Computed values

Zr4CAs4(100) slab (I4/mmm), slab thickness = 9.3 Å by DFT-PBE -> calculated smallest direct gap 0.299 eV
titanium monosilicide(100) slab (Cmmm), slab thickness = 9.0 Å by DFT-r2SCAN -> density of states within about 0.2 eV of the Fermi level 0.703 states/eV per atom
MoAl12(001) slab (Im-3), slab thickness = 7.5 Å by MACE-MPA-0 (machine-learned potential) -> surface energy 1.23 J/m2
Ni2GeSi(010) slab (P21/m), slab thickness = 8.4 Å by DFT (LDA) -> mean distance to the nearest neighbour 2.245 Å, distance between the film's outermost nuclei 6.934 Å, shortest distance between two atoms 2.210 Å
Sc5In3N8 (Cmm2) by B3LYP -> calculated band gap 2.99 eV
MgTe (F-43m) by PBE0 -> calculated band gap 3.80 eV [expt.: band gap 3.5 eV (quoted in the Experimental column of Table 1)]
HfVSi4(010) slab (Amm2), slab thickness = 7.1 Å by DFT (LDA) (remark: doubtful: the gap is so narrow that the bands may be crossed or inverted) -> calculated smallest direct gap 0.034 eV
LiRuIn2 (Fm-3m), germanium replacing indium, 1 out of 16 by DFT-PBE -> density of states within about 0.4 eV of the Fermi level 0.492 states/eV per atom
NaLiTaNbO6 (R3) by DFT-PBEsol -> formation energy -2.72 eV/atom
GaAl3N4 (C222), neutral N vacancy (next to 2 Al and 2 Ga), under -2.4% of biaxial strain in the (110) plane ({100} on the underlying cubic axes), 32-atom cell, from the pure elements by MACE-MPA-0 (machine-learned potential) -> formation energy 3.92 eV
r-boron nitride (R3m), 2D form, 2-layer by r²SCAN+rVV10 -> hole mass (harmonic mean over directions) 1.460 m_e
cadmium selenide(001) slab (Fm-3m), slab thickness = 11.5 Å by PBEsol+D3(BJ) (remark: doubtful) -> density of states within about 0.2 eV of the Fermi level 0.185 states/eV per atom